In experiments on unstrained CdTe (F-43m), the highest zone-centre phonon is 141 cm⁻¹ (Raman scattering). PBE+D3(BJ) gives zinc-blende CdTe (F-43m) (+2.4% biaxial strain in the (001) plane, other dimensions held) (remark: without LO-TO splitting) a highest zone-center phonon of 135 cm⁻¹.

revTPSS gives ScInAl2N4 (I-4) (remark: doubtful) a hole mass (harmonic mean over directions) of 1.543 m_e.